Simulation summary

Within revM11, Hg2 Mg1 Te6 Zn3 (C2, No. 5) (biaxial ε∥ = -1.6%, (001) plane) is found to have a calculated lowest direct band-gap energy E_dir of 5.565 eV.

Within HSE06+D3(BJ), C4H5N3O5 (P-1) is found to have a calculated lowest direct band-gap energy E_dir of 3.565 eV.

Within RS-DDH, brookite TiO2 (Pbca) is found to have a calculated lowest direct band-gap energy E_dir of 3.692 eV. In the lab, it shows a band gap of 3.2 eV (brookite).

Hg1 Mg4 Pb1 Se4 Te2 (Cm, No. 8) (biaxial ε∥ = +1.5%, (010) plane) was studied in HSE06, where its calculated lowest direct band-gap energy E_dir equals 1.987 eV, its energy difference ΔE with respect to the unstrained lattice equals 1.734 meV/atom and its half-trace of the in-plane stress tensor (compression negative) equals 0.719 GPa.

Within PBEsol, KNaSrCaI6 (R3) (-2% uniaxial strain along [11-20]) is found to have a calculated lowest direct band-gap energy E_dir of 3.955 eV.

Ba2FeH6 (Fm-3m) was studied in HSE06, where its calculated lowest direct band-gap energy E_dir equals 3.601 eV and its median energy of optical excitations equals 8.451 eV.

In2Al4As5Sb (P3m1) was studied in WC, where its calculated lowest direct band-gap energy E_dir equals 0.291 eV.

La1 O8 Ta2 Y1 (C2, No. 5) (biaxial ε∥ = +2%, (001) plane) was studied in HSE06@PBE, where its calculated lowest direct band-gap energy E_dir equals 6.232 eV.

Within HSE06, Hg1 Se3 Te3 Zn5 (P3m1, No. 156) is found to have a calculated lowest direct band-gap energy E_dir of 1.283 eV.

Within AM05, Cd3 Hg1 S4 (R3m, No. 160) (biaxial ε∥ = +1%, (11-20) plane) is found to have a calculated lowest direct band-gap energy E_dir of 0.661 eV.

CCl3F3Si (C2/m) was studied in HSE06+D3, where its calculated lowest direct band-gap energy E_dir equals 7.929 eV and its harmonic average of the effective mass of holes over crystal directions equals 2.952 m_0.

α-arsenic tritelluride (biaxial ε∥ = -2.4%, (100) plane) was studied in HSE06+D3, where its calculated lowest direct band-gap energy E_dir equals 0.829 eV, its energy difference ΔE with respect to the unstrained lattice equals 8.920 meV/atom and its half-trace of the in-plane stress tensor (compression negative) equals -2.148 GPa. Experiment gives unstrained As2Te3 (C2/m) a band gap of 1.0 eV (298 K).

Within r2SCAN, Cu1 La1 O4 Ti1 (P4/nmm, No. 129) (P = 9 GPa) is found to have a calculated lowest direct band-gap energy E_dir of 1.894 eV.

Al1 In1 P2 (P-4m2, No. 115) (P = 2 GPa) was studied in HSE06@PBE, where its calculated lowest direct band-gap energy E_dir equals 2.495 eV. In the lab, In0.5Al0.5P (zincblende random alloy, F-43m) shows a smallest direct gap of 2.6 eV (film, low-temperature optical absorption).

Within HSE06, wurtzite aluminum nitride (P63mc, No. 186) (shear strain of +3% between the [1-100] and [11-20] directions) is found to have a calculated lowest direct band-gap energy E_dir of 5.611 eV, an energy difference ΔE with respect to the unstrained lattice of 3.896 meV/atom and a shear stress component of 3.990 GPa. As measured, unstrained AlN (wurtzite, P63mc) has a band gap of 6.2 eV (298 K).

Within HISS, C18H12N6NiS4 (P-1, No. 2) (P = 2 GPa) is found to have a calculated lowest direct band-gap energy E_dir of 2.337 eV.